We ran r2SCAN + spin-orbit coupling on free carriers (electrons) in bismuth copper sulfide (Bi5CuS8) in C2, #5 (remark: The undoped crystal's own electrons and holes change the coefficient by 10 μV/K or more up to 10¹⁹ per cm³ at 300 K, up to 10²⁰ at 600 K and up to 10²⁰ at 900 K, and the second set's often at heavier doping and lower temperature too. Those values hang on the overlap, and on giving electrons and holes the same relaxation time. r2SCAN can close a real gap. HSE06 gives these bands a gap of 0.32 eV) and found that its maximum PF/τ at 300 K is 3.1 ×10¹⁰ W/(m K² s), its maximum PF/τ at 600 K is 4.5 ×10¹⁰ W/(m K² s) and its maximum PF/τ at 900 K is 5.3 ×10¹⁰ W/(m K² s).
We ran r2SCAN meta-GGA on zirconium pyroarsenate (ZrAs2O7) in C2/c, #15 (at T = 600 K) and found that its lattice thermal conductivity is 2.5 W m⁻¹ K⁻¹, its isotopically pure lattice thermal conductivity is 2.5 W m⁻¹ K⁻¹, its polycrystalline lattice thermal conductivity (100 nm grain size) is 2.1 W m⁻¹ K⁻¹, its thermal diffusivity of the lattice is 0.95 mm²/s, its ρc_v is 2.60 MJ/(m³ K) and its heat-capacity-weighted anharmonic phonon linewidth as a percentage of frequency is 4.3.
When Ti2PbC in P63/mmc is calculated with r2SCAN meta-GGA, the frequency of the highest phonon mode is 603 1/cm, the average phonon frequency ⟨ω⟩ is 286 1/cm, the Debye temperature from the first moment of the phonon density of states is 549 K, the width of the largest phonon bandgap is 188 1/cm, the energy of zero-point lattice vibrations is 53.2 meV atom⁻¹ and the cV(298 K) is 0.262 J/g·K.
When strontium calcium zinc antimonide (SrCaZnSb2) in Cmc21, #36 is calculated with r2SCAN+rVV10 and r2SCAN, the max. thickness-shear k² is 9.3 %, the maximum e31,f is 0.87 C/m2 and the largest piezoelectric energy harvesting (PEH) figure of merit is 3.9 GPa.
When Cu3TaSe3S in R3m, #160 (at T = 600 K) is calculated with r2SCAN meta-GGA, the phonon frequency below which 50% of the heat is carried is 32 1/cm and the phonon frequency below which 90% of the heat is carried is 65 1/cm.
When patronite vanadium tetrasulfide in C2/c, #15 (at T = 600 K) is calculated with r2SCAN+rVV10, the median mean free path of heat-carrying phonons is 17 nm, the median speed of heat-carrying phonons is 3.4 km s⁻¹ and the median relaxation time of heat-carrying phonons is 4.9 ps.
When SnS2O6F2 in P21/c, #14 is calculated with r2SCAN+rVV10 and r2SCAN, the electron Fröhlich coupling constant is 6.12, the hole Fröhlich parameter αh is 8.26 and the mean LO phonon frequency ωLO is 36 meV.
We ran r2SCAN+U on Sr3Mn2TiO9 in P-3m1 (at 600 K) and found that its cubic anharmonicity of the forces at classical thermal amplitudes as a percentage of the harmonic term is 19, its 100 × τ_4ph⁻¹/τ_total⁻¹ for heat-carrying modes is 18 and its coherence contribution to lattice thermal conductivity in percent is 27.
We ran r2SCAN meta-GGA on AgMgP2O7 in C2 and found that its average second-order on-site IFC of Ag atoms is 155 N/m, its average second-order on-site IFC of Mg atoms is 151 N/m, its average second-order on-site IFC of P atoms is 969 N/m and its average second-order on-site IFC of O atoms is 357 N/m.
When barium calcium yttrium oxide (BaCa2Y6O12) in P-6, #174 is calculated with r2SCAN meta-GGA, the 1D u_rms(Ba) at 0 K is 0.039 Å, the 1D u_rms(Ca) at 0 K is 0.050 Å, the 1D u_rms(Y) at 0 K is 0.035 Å and the 1D u_rms(O) at 0 K is 0.058 Å.
We ran r2SCAN+U and HSE06 on yttrium nickel titanium oxide (Y2NiTiO6) in P21/c, #14 and found that its frequency of the most intense IR-active phonon is 373 1/cm, its IIR of the strongest band is 1553 km/mol, its total infrared intensity is 10865 km/mol and its highest polar LO phonon frequency is 716 1/cm.
We ran r2SCAN meta-GGA on Cu2CdSiSe3S in Cm, #8 (at T = 300 K) and found that its cubic anharmonicity of the forces at classical thermal amplitudes as a percentage of the harmonic term is 21, its 100 × τ_4ph⁻¹/τ_total⁻¹ for heat-carrying modes is 15 and its coherence contribution to lattice thermal conductivity in percent is 3.
We ran r2SCAN + spin-orbit coupling on electrons in Na2Zn2O3 in P21/c and found that its S (300 K, doping 1e+18 cm⁻³) is -330 μV/K, its S (300 K, doping 1e+19 cm⁻³) is -150 μV/K and its S (300 K, doping 1e+20 cm⁻³) is -42 μV/K.
When hole-type charge carriers in mercury cadmium sulfide (HgCdS2) in R3m, #160 is calculated with HSE06 + spin-orbit coupling, the S (300 K, doping 1e+18 cm⁻³) is 558 μV/K, the S (300 K, doping 1e+19 cm⁻³) is 362 μV/K, the S (300 K, doping 1e+20 cm⁻³) is 181 μV/K and the S (300 K, doping 1e+21 cm⁻³) is 58 μV/K.
We ran r2SCAN meta-GGA on ErNiBC in P4/nmm and found that its formation energy from the elements is -0.7 eV per atom.
When Cr3BO6 in Pnma, #62 (at T = 300 K) is calculated with r2SCAN+U, the lattice contribution to the thermal conductivity along a within one grain of size 100 nm is 14 W m⁻¹ K⁻¹, the phonon thermal conductivity in the b direction inside one 100 nm grain is 15 W m⁻¹ K⁻¹ and the κL along c in a single 100 nm grain is 16 W m⁻¹ K⁻¹.
We ran r2SCAN meta-GGA on uranyl oxide (UO3) in P212121, #19 (at T = 300 K) and found that its lattice thermal conductivity is 3.5 W m⁻¹ K⁻¹, its isotopically pure lattice thermal conductivity is 3.5 W m⁻¹ K⁻¹, its polycrystalline lattice thermal conductivity (100 nm grain size) is 2.7 W m⁻¹ K⁻¹, its thermal diffusivity of the lattice is 1.4 mm²/s, its ρc_v is 2.44 MJ/(m³ K) and its heat-capacity-weighted anharmonic phonon linewidth as a percentage of frequency is 2.4.
We ran r2SCAN + spin-orbit coupling on holes in Sr2As6O11 in P1 and found that its S (600 K, doping 1e+18 cm⁻³) is 701 μV/K, its S (600 K, doping 1e+19 cm⁻³) is 503 μV/K, its S (600 K, doping 1e+20 cm⁻³) is 306 μV/K and its S (600 K, doping 1e+21 cm⁻³) is 115 μV/K.
When SrB4S7 in Pmn21, #31 (at T = 600 K) is calculated with r2SCAN meta-GGA, the phonon frequency below which 50% of the heat is carried is 107 1/cm and the phonon frequency below which 90% of the heat is carried is 332 1/cm.
We ran r2SCAN meta-GGA on BaZrGe3O9 in P-6c2 and found that its elastic stiffness constant C11 is 141 GPa, its elastic stiffness constant C12 is 60.2 GPa, its elastic stiffness constant C13 is 75.2 GPa, its elastic stiffness constant C33 is 175 GPa and its elastic stiffness constant C44 is 38.7 GPa.
We ran r2SCAN+rVV10 and r2SCAN on Hf2Se3S3 in Pm, #6 (remark: signs depend on the cell's orientation) and found that its piezoelectric modulus d31 is 0.1 pC/N, its piezoelectric modulus d32 is 0.1 pC/N, its piezoelectric modulus d33 is 0.7 pC/N and its piezoelectric modulus d35 is -0.4 pC/N.
We ran HSE06 + spin-orbit coupling on free carriers (electrons) in gallium sesquisulfide (Ga2S3) in Cm, #8 and found that its S (600 K, doping 1e+18 cm⁻³) is -512 μV/K, its S (600 K, doping 1e+19 cm⁻³) is -322 μV/K, its S (600 K, doping 1e+20 cm⁻³) is -175 μV/K and its S (600 K, doping 1e+21 cm⁻³) is -68 μV/K.
When electrons in Ag2SnSiS4 in Pmn21 is calculated with HSE06 + spin-orbit coupling, the maximum PF/τ at 300 K is 10 ×10¹⁰ W/(m K² s), the maximum PF/τ at 600 K is 24 ×10¹⁰ W/(m K² s) and the maximum PF/τ at 900 K is 36 ×10¹⁰ W/(m K² s).
When perovskite HoVO3 (at T = 300 K) is calculated with r2SCAN+U, the lattice thermal conductivity is 6.6 W m⁻¹ K⁻¹, the isotopically pure lattice thermal conductivity is 6.7 W m⁻¹ K⁻¹, the polycrystalline lattice thermal conductivity (100 nm grain size) is 4.2 W m⁻¹ K⁻¹, the thermal diffusivity of the lattice is 2.3 mm²/s, the ρc_v is 2.92 MJ/(m³ K) and the heat-capacity-weighted anharmonic phonon linewidth as a percentage of frequency is 1.9.
When hole-type charge carriers in rubidium gold telluride (RbAuTe) in Pmma, #51 is calculated with r2SCAN + spin-orbit coupling (remark: The undoped crystal's own electrons and holes change the coefficient by 10 μV/K or more up to 10¹⁸ per cm³ at 900 K, and the second set's often at heavier doping and lower temperature too. Those values hang on the gap, and on giving electrons and holes the same relaxation time. r2SCAN usually makes a gap too narrow. HSE06 gives these bands a gap of 1.40 eV), the maximum PF/τ at 300 K is 15 ×10¹⁰ W/(m K² s), the maximum PF/τ at 600 K is 30 ×10¹⁰ W/(m K² s) and the maximum PF/τ at 900 K is 40 ×10¹⁰ W/(m K² s).
We ran r2SCAN + spin-orbit coupling on InSb2S4F in C2/m, #12 and found that its σ/τ (undoped, best-conducting axis, 900 K) is 0.0014 ×10¹⁸ per Ω m s, its undoped conductivity-to-relaxation-time ratio in the second most conductive principal direction at 900 K is 0.0013 ×10¹⁸ per Ω m s and its σ/τ (no doping, third principal direction, T = 900 K) is 0.00065 ×10¹⁸ per Ω m s.
When TaPtAl intermetallic in F-43m, #216 is calculated with r2SCAN meta-GGA, the elastic stiffness constant C11 is 279 GPa, the elastic stiffness constant C12 is 146 GPa and the elastic stiffness constant C44 is 106 GPa.
We ran r2SCAN meta-GGA on silver scandium tungsten oxide (AgScW2O8) in C2/c, #15 (at T = 600 K) and found that its phonon frequency below which 50% of the heat is carried is 57 1/cm and its phonon frequency below which 90% of the heat is carried is 649 1/cm.
We ran r2SCAN meta-GGA on alpha-strontium metatantalate and found that its V/N is 13 Å³/atom. Experimentally, it has a volume of 13.12 Å³/atom (diffraction).
When gamma0-lithium zinc silicate (at T = 300 K) is calculated with r2SCAN meta-GGA, the cubic anharmonicity of the forces at classical thermal amplitudes as a percentage of the harmonic term is 16, the 100 × τ_4ph⁻¹/τ_total⁻¹ for heat-carrying modes is 5 and the coherence contribution to lattice thermal conductivity in percent is 4.
When TaPd intermetallic in P4/nmm, #129 is calculated with r2SCAN meta-GGA, the formation energy from the elements is -0.4 eV per atom.
When free carriers (electrons) in Mg2CdSeS2 in Cmc21, #36 is calculated with HSE06 + spin-orbit coupling, the S (300 K, doping 1e+18 cm⁻³) is -309 μV/K, the S (300 K, doping 1e+19 cm⁻³) is -132 μV/K and the S (300 K, doping 1e+20 cm⁻³) is -35 μV/K.